| Formula | Space group | Case | Method | Result | experiment |
|---|---|---|---|---|---|
| Ba2AuAs | Cmcm | - | r²SCAN | net moment 0.00 μB/atom | - |
| lutetium orthotantalate (LuTaO4) | P2_1 | compare: structure | PBE | volume in PBE 11.52 Å³ per atom; formation energy in PBE -3.141 eV per atom | LuTaO4 (P2/c): volume 11.92 Å³/atom (diffraction) |
| Cu2TiGa | Fm-3m | - | PBEsol, Reuss's bound at 300 K | Reuss bulk modulus at 300 K by PBEsol 144 GPa | - |
| LiCdP | R-3m | - | r²SCAN | volume 19.1 Å³/atom | - |
| Li2Mn3O2F4 | P-4m2 | - | r2SCAN+U | density 3.69 g/cm³; energy above competing phases 105 meV/atom | - |
| FeVO3 | P-1 | - | r2SCAN+U | volume 10.4 Å³/atom | - |
| TlBe2(BO3)F2 | R32 | - | r2SCAN+rVV10 | volume 12.1 Å³/atom | volume 12.60 Å³/atom (293 K, diffraction) |
| BaAlSn | P-6m2 | - | r2SCAN+rVV10 | density 4.88 g/cm³; cohesive energy 3.73 eV/atom; states at Fermi level 0.525 per eV per atom | - |
| MgBeSi2N4 | P2_1 | - | r²SCAN | volume 9.5 Å³/atom | - |
| trilithium tantalate (Li3TaO4) | P6_3mc | - | the Bethe-Salpeter equation (on r2SCAN's bands) | binding energy of the lowest singlet exciton by the Bethe-Salpeter equation 1.969 eV; height of the first bright exciton above the lowest singlet 209 meV; separation of the lowest singlet from the first that isn't dark 20 meV; total oscillator strength of the first bright exciton 0.43 per nm³; best-polarised oscillator strength of the first bright exciton 1.3 per nm³; height of the lowest singlet exciton above the lowest triplet 487.7 meV | - |
| Ta4Mn2Zn13 | P4mm | - | r²SCAN | volume 15.0 Å³/atom | - |
| L12 Pt3In | Pm-3m | - | r²SCAN | density 17.97 g/cm³; energy above competing phases -51 meV/atom; cohesive energy 5.29 eV/atom; states at Fermi level 0.78 per eV per atom | density 18.33 g/cm³ (yixunite) |
| barium platinate (BaPtO3) | P6_3/mmc | - | r²SCAN | net moment 0.00 μB/atom | - |
| AlRuO4 | I4_1md | - | r2SCAN+rVV10 | volume 9.7 Å³/atom | - |
| MnHfN2 | P3m1 | - | r2SCAN+rVV10 | energy of formation -1.39 eV/atom | - |
| ZrGa | R-3m | - | r²SCAN | net moment 0.00 μB/atom | - |